Crystal & Symmetry & System & Theory & Remark & Result & measured \\
\hline
TaSe₂ & R3̄m & - & r2SCAN+D3(BJ) & - & volume 22.5 Å³ per atom & TaSe2 (P63/mmc): volume = 21.67 Å³/atom (diffraction) \\
WPd2Au & R-3m & - & DFT (PBEsol) & - & volume 15.4 Å³ per atom & - \\
SnBiTe3 & P21/m & - & MS-B86bl & doubtful: it includes the strain energy of another functional's geometry & energy of formation -0.18 eV per atom & - \\
Hf2CoNi & Amm2 & - & HSE06 hybrid DFT & - & density of states within about 0.4 eV of the Fermi level 0.518 states/eV per atom & - \\
Ga₂NiCo & P4/mmm & periodic 1/1 multilayer & DFT-LDA & - & density of states within about 0.4 eV of the Fermi level 0.496 states/eV per atom & - \\
Al₂Ga₆SrBa & Pmn2₁ & periodic 2/2 multilayer & MACE-MPA-0 (machine-learned potential) & - & volume 22.7 Å³ per atom & - \\
Ba4AgAuO4F2 & C2/m & - & rev-vdW-DF2 & doubtful: it includes the strain energy of another functional's geometry & energy of formation -2.47 eV per atom & - \\
Gd4BiSbO4 & Pmmn & 2 + 2 superlattice & HSE06 hybrid DFT & - & volume 20.6 Å³ per atom & - \\
Mg2Cd2CoCu3 & P4/mmm & 2 + 2 superlattice & DFT-LDA & doubtful: differences from other cells or methods may come from unequal k-meshes, smearings or other settings & net moment 0.08 μB per atom & - \\
B19 IrW & Pmma & - & DFT-LDA & - & density of states within about 0.4 eV of the Fermi level 0.646 states/eV per atom & - \\
PbSnIr & P4/nmm & periodic 1/1 multilayer & mBEEF & - & density of states within about 0.4 eV of the Fermi level 0.413 states/eV per atom & - \\
NaPoSeS & I4̄m2 & periodic 1/1 multilayer & r2SCAN meta-GGA & doubtful & density of states within about 0.4 eV of the Fermi level 0.247 states/eV per atom & - \\